{"formula": "PbWO4", "sg": "P213", "lab value": "PbWO4 (scheelite, I41/a): highest zone-centre phonon 906 cm⁻¹ (300 K, Raman scattering)", "xc": "PET-OMat-S (machine-learned potential)", "remark": "without LO-TO splitting", "highest phonon wavenumber at q = 0 (without LO–TO splitting) [1/cm]": 914}
{"formula": "C8H9N3O2Se2", "sg": "P-1", "xc": "HSE06+D3(BJ)", "remark": "without LO-TO splitting", "highest phonon wavenumber at q = 0 (without LO–TO splitting) [1/cm]": 3250}
{"formula": "Nb2VTiS8", "sg": "P-3m1", "xc": "rVV10", "remark": "without LO-TO splitting", "highest phonon wavenumber at q = 0 (without LO–TO splitting) [1/cm]": 388}
{"formula": "higher manganese silicide Mn4Si7", "case": "uniaxial [001] strain of -0.8%", "xc": "DFT-PBEsol", "remark": "without LO-TO splitting", "highest phonon wavenumber at q = 0 (without LO–TO splitting) [1/cm]": 544}
{"formula": "Sc2GeO5", "sg": "C2/c", "case": "+2% [010] uniaxial strain, lateral dimensions fixed", "xc": "DFT-PBEsol", "remark": "without LO-TO splitting", "highest phonon wavenumber at q = 0 (without LO–TO splitting) [1/cm]": 800}
{"formula": "rhombohedral S", "case": "at p = 0.5 GPa", "lab value": "S (R-3) at ambient pressure: highest zone-centre phonon 471 cm⁻¹ (183 K, Raman)", "xc": "DFT (LDA)", "remark": "without LO-TO splitting", "highest phonon wavenumber at q = 0 (without LO–TO splitting) [1/cm]": 423}
{"formula": "indium beta-alumina (Al11InO17)", "case": "(10-10) plane strained biaxially by -1%", "xc": "DFT-PBEsol", "remark": "without LO-TO splitting", "highest phonon wavenumber at q = 0 (without LO–TO splitting) [1/cm]": 1072}
{"formula": "SnNbHf2", "sg": "Cmcm", "xc": "DFT-PBEsol", "remark": "without LO-TO splitting", "highest phonon wavenumber at q = 0 (without LO–TO splitting) [1/cm]": 198}
{"formula": "SbGaO3", "sg": "Cm", "xc": "DFT-PBEsol", "remark": "without LO-TO splitting", "highest phonon wavenumber at q = 0 (without LO–TO splitting) [1/cm]": 662}
{"formula": "Mg2BaSi2O7", "sg": "C2/c", "case": "+4.5% biaxial (001) strain at constant perpendicular cell length", "xc": "hybrid DFT (HSE06)", "remark": "without LO-TO splitting", "highest phonon wavenumber at q = 0 (without LO–TO splitting) [1/cm]": 1046}
{"formula": "CuPTe3", "sg": "P42/mnm", "xc": "MACE-MPA-0 (machine-learned potential)", "remark": "without LO-TO splitting", "highest phonon wavenumber at q = 0 (without LO–TO splitting) [1/cm]": 304}
{"formula": "Ga4AsTe3", "sg": "Cmmm", "xc": "PET-OMAD-S (machine-learned potential)", "remark": "without LO-TO splitting", "highest phonon wavenumber at q = 0 (without LO–TO splitting) [1/cm]": 178}
{"formula": "Al6MnLa", "sg": "P4/mmm", "xc": "DFT (LDA)", "remark": "without LO-TO splitting", "highest phonon wavenumber at q = 0 (without LO–TO splitting) [1/cm]": 412}
{"formula": "TaLuBa2O6", "sg": "P4/mmm", "xc": "MACE-MPA-0 (machine-learned potential)", "remark": "without LO-TO splitting", "highest phonon wavenumber at q = 0 (without LO–TO splitting) [1/cm]": 750}
{"formula": "NaLiNb2Se4", "sg": "P-3m1", "xc": "DFT (r2SCAN)", "remark": "without LO-TO splitting", "highest phonon wavenumber at q = 0 (without LO–TO splitting) [1/cm]": 367}
{"formula": "LiTcO4", "sg": "Cmcm", "xc": "DFT-PBEsol", "remark": "without LO-TO splitting", "highest phonon wavenumber at q = 0 (without LO–TO splitting) [1/cm]": 947}
{"formula": "CrBaF6", "sg": "Fm-3m", "xc": "MACE-MPA-0 (machine-learned potential)", "remark": "without LO-TO splitting", "highest phonon wavenumber at q = 0 (without LO–TO splitting) [1/cm]": 533}
{"formula": "SrCaPt6In4", "sg": "P6/mmm", "xc": "PET-MAD-S 1.6 (machine-learned potential)", "remark": "without LO-TO splitting", "highest phonon wavenumber at q = 0 (without LO–TO splitting) [1/cm]": 233}
{"formula": "C8H10N2O3", "sg": "Cc", "xc": "r2SCAN+D3(BJ)", "remark": "without LO-TO splitting", "highest phonon wavenumber at q = 0 (without LO–TO splitting) [1/cm]": 3276}
{"formula": "RuSrBa2O6", "sg": "I4/m", "xc": "MACE-MPA-0 (machine-learned potential)", "remark": "without LO-TO splitting", "highest phonon wavenumber at q = 0 (without LO–TO splitting) [1/cm]": 689}
{"formula": "CdAl2B6", "sg": "P6/mmm", "xc": "hybrid DFT (HSE06)", "remark": "without LO-TO splitting", "highest phonon wavenumber at q = 0 (without LO–TO splitting) [1/cm]": 955}
{"formula": "LaPb2TaO6", "sg": "I4/m", "xc": "MACE-MPA-0 (machine-learned potential)", "remark": "without LO-TO splitting", "highest phonon wavenumber at q = 0 (without LO–TO splitting) [1/cm]": 742}
{"formula": "Mg2GeS4", "sg": "P-3m1", "xc": "DFT-PBEsol", "remark": "without LO-TO splitting", "highest phonon wavenumber at q = 0 (without LO–TO splitting) [1/cm]": 417}
{"formula": "Al2Ca2Se3Te2", "sg": "P-3m1", "xc": "PET-OMAD-S+D3(BJ) (machine-learned potential)", "remark": "without LO-TO splitting", "highest phonon wavenumber at q = 0 (without LO–TO splitting) [1/cm]": 467}
{"formula": "Mg3Y3RhAgAu", "sg": "P-6", "xc": "PET-MAD-S 1.6 (machine-learned potential)", "remark": "without LO-TO splitting", "highest phonon wavenumber at q = 0 (without LO–TO splitting) [1/cm]": 266}
{"formula": "InGa2Ni6", "sg": "C2/m", "xc": "PET-OMat-S (machine-learned potential)", "remark": "without LO-TO splitting", "highest phonon wavenumber at q = 0 (without LO–TO splitting) [1/cm]": 251}
{"formula": "Cu2BaO2", "sg": "I41/amd", "xc": "DFT-PBEsol", "remark": "without LO-TO splitting", "highest phonon wavenumber at q = 0 (without LO–TO splitting) [1/cm]": 609}
{"formula": "Ga2MnMo3C2", "sg": "P3m1", "xc": "PET-OMat-S (machine-learned potential)", "remark": "without LO-TO splitting", "highest phonon wavenumber at q = 0 (without LO–TO splitting) [1/cm]": 592}
{"formula": "Fe5Mn2Ti", "sg": "I4/mmm", "xc": "SevenNet-l3i5 (machine-learned potential)", "remark": "without LO-TO splitting", "highest phonon wavenumber at q = 0 (without LO–TO splitting) [1/cm]": 295}
{"formula": "C6H3F5O3Se", "sg": "P-1", "xc": "MACE-MPA-0+D3(BJ) (machine-learned potential)", "remark": "without LO-TO splitting", "highest phonon wavenumber at q = 0 (without LO–TO splitting) [1/cm]": 3148}
{"formula": "V2HfN", "sg": "P4/nmm", "xc": "DFT-PBEsol", "remark": "without LO-TO splitting", "highest phonon wavenumber at q = 0 (without LO–TO splitting) [1/cm]": 548}
{"formula": "InCoFeHf", "sg": "F-43m", "case": "with the lattice vectors of TiFeCoIn", "xc": "DFT-PBEsol", "remark": "without LO-TO splitting", "highest phonon wavenumber at q = 0 (without LO–TO splitting) [1/cm]": 268}